Q: What does PBEsol give for the (100) orthorhombic TaW surface [Cmmm, #65] (6.4 Å film)?
A: The DOS near EF (about ±0.2 eV) is 1.554 states/eV per atom.

Task: estimate the PET-OMAD-S (machine-learned potential) result for monoclinic InGa3Al4P6As2 [Cm, #8].
Answer: Hill shear modulus 38.43 GPa, isotropic Young's modulus in the Voigt–Reuss–Hill (VRH) scheme 98.50 GPa, maximum phonon frequency at Γ (simulation cell) 422.0 cm⁻¹, ΔH_mix relative to Ga2Al2P3As (Amm2) and In2Al2P3As (Amm2) 7.254 meV per atom, Poisson's ratio from the Hill-averaged bulk and shear moduli 0.281 and HV (empirical estimate) 5.803 GPa

Q: What does EAM (force field) give for the (111) surface of bcc Fe [Im-3m] (4.9 Å film)?
A: The surface energy is 1.99 J m-2.
Experiment gives Fe (Im-3m) a mean surface energy of 1.95 J/m² (in ultra high vacuum or helium).

Q: What does PBEsol give for the (11-20) rhombohedral SrCu2Ga surface [R-3m, #166] (4.2 Å film)?
A: The DOS near EF (about ±0.2 eV) is 0.834 states/eV per atom.

Task: estimate the MACE-MPA-0 (machine-learned potential) result for the (11-20) hexagonal Co3Si2 surface [P-6m2, #187] (5.6 Å film).
Answer: surface energy 1.86 J m-2

Q: What does PBEsol give for monoclinic Zr4AgCu [C2/m, #12]?
A: The heat of formation is -0.11 eV atom⁻¹.

Task: estimate the PBEsol result for orthorhombic HfTiO4 [Pmma, #51].
Answer: computed minimum direct band gap 2.206 eV

Q: What does optB86b-vdW give for rhombohedral BiSbTe3 [R3m, #160] (remark: doubtful: it includes the strain energy of another functional's geometry)?
A: The heat of formation is -0.17 eV atom⁻¹.

Q: What does PET-MAD-S 1.6 (machine-learned potential) give for YSc3Al2N6 [Pm]?
A: The polycrystalline transverse sound velocity is 4.706 km/s and the Debye characteristic temperature from elastic data is 685.9 K.

Q: What does PBEsol give for a neutral Se vacancy in a sheet of Al2SeS (36-atom cell, from the pure elements)?
A: The formation energy E_f is 2.69 eV.

Q: What does PBEsol give for trigonal Pb3C2Ge [P3m1, #156]?
A: The average volume per atom is 22.3 Å³/atom.

Q: What does HSEsol give for a sheet of hexagonal PbHgSeTe [P6_3mc, #186] (2 layers) (remark: doubtful: the step to a band edge, which was taken from another method's bands, may not hold here)?
A: The CBM depth below vacuum is 5.37 eV.

Q: What does PBEsol give for the point defect Si(Sb) in tetragonal Al2PSb [P-4m2, #115] (1 in 8)?
A: The unit cell dimension a is 4.056 Å, the unit-cell edge length c is 5.874 Å, the average distance from the impurity site to the 4 nearest atoms is 2.421 Å and the lattice volume change on a per-atom basis is -1.635 %.

Task: estimate the PBE result for the point defect Zr(Na) in tetragonal NaGa4 [I4/mmm, #139] (1 in 5) (remark: doubtful: it includes the strain energy of another functional's geometry).
Answer: substitutional energy 0.64 eV

Task: estimate the r²SCAN result for Ta3VZr4C4N4 [P3m1] (remark: doubtful: it includes the strain energy of another functional's geometry).
Answer: heat of formation -0.82 eV atom⁻¹

Q: What does r²SCAN give for Se substituting for S in lautite (CuAsS) [Pnma] (1 in 8)?
A: The DOS near EF (about ±0.4 eV) is 0.075 states/eV per atom.

Q: What does SevenNet-l3i5 (machine-learned potential) give for Al substituting for Si in orthorhombic PtSi [Pnma] (1 in 16)?
A: The substitutional energy is -0.89 eV.

Task: estimate the SevenNet-l3i5 (machine-learned potential) result for the neutral point defect Va(Li) in ferroelectric LiTaO3 [R3c, #161] (40-atom cell, from the pure elements).
Answer: formation energy E_f 4.60 eV

Q: What does TPSS give for orthorhombic Li3NbTe2S2 [Cmm2, #35]?
A: The mh* (harmonic average over directions) is 1.288 m₀ and the ΔH_mix relative to Li3NbS4 (P-43m) and Li3NbTe4 (P-43m) is -5.790 meV per atom.

Task: estimate the LDA result for the (0001) β-Si3N4 surface (5.8 Å film).
Answer: CBM depth below vacuum 4.15 eV
Experiment gives Si3N4 (amorphous) an electron affinity of 2 eV.

Task: estimate the PET-OMAD-S (machine-learned potential) result for the point defect P(Sb) in pyrite-type AuSb2 (1 in 16).
Answer: substitutional energy 0.40 eV

Task: estimate the HSEsol result for a neutral In interstitial in CuIn2O4 [Fd-3m] (28-atom cell).
Answer: net spin magnetisation per cell 1.067 Bohr magnetons and max. atomic spin moment ms 0.509 Bohr magnetons

Q: What does LDA give for the (11-20) surface of alpha-NiS [P63/mmc] (6.8 Å film)?
A: The DOS near EF (about ±0.4 eV) is 1.029 states/eV per atom.

Task: estimate the rev-vdW-DF2 result for trigonal ScSnGeSbSe5 [P3m1, #156].
Answer: average volume per atom 25.8 Å³/atom

Task: estimate the LDA result for the (010) surface of Bi4S3Te3 [Cm] (4.2 Å film).
Answer: CBM depth below vacuum 3.48 eV

Task: estimate the PBEsol result for the (110) surface of Fe2PtNi [Pmmm] (6.4 Å film).
Answer: DOS near EF (about ±0.2 eV) 0.898 states/eV per atom, DOS spin polarization near EF -60.48 % and max. atomic spin moment ms 2.835 Bohr magnetons

Task: estimate the PBE result for the (11-20) rhombohedral Zr2Co2PSb surface [R3m, #160] (4.2 Å film).
Answer: surface energy 1.63 J m-2

Task: estimate the PBE+D3(BJ) result for a sheet of InGaSe2 [P3m1] (2 layers).
Answer: nearest-neighbor distance averaged over all atoms 2.573 Å, out-of-plane distance between the outermost atoms 13.30 Å and average spacing between neighboring layers 8.179 Å

Q: What does PBEsol give for the (110) surface of Ru2FeSn [Fm-3m] (8.7 Å film)?
A: The DOS near EF (about ±0.2 eV) is 1.034 states/eV per atom, the DOS spin polarization near EF is 25.03 % and the max. atomic spin moment ms is 2.887 Bohr magnetons.

Task: estimate the WC result for the (110) surface of Pb2SSe [P4/mmm] (9.0 Å film).
Answer: computed minimum direct band gap 0.584 eV
When bulk PbS0.5Se0.5 (alloy, Fm-3m) is measured, the band gap is 0.33 eV (300 K).

Q: What does PBEsol give for the (010) orthorhombic TaMo surface [Cmmm, #65] (11.6 Å film)?
A: The DOS near EF (about ±0.2 eV) is 0.830 states/eV per atom.

Q: What does MACE-MPA-0+D3(BJ) (machine-learned potential) give for the (10-10) surface of Ga3ScAl2N6 [P31m] (9.7 Å film)?
A: The surface energy is 2.20 J m-2.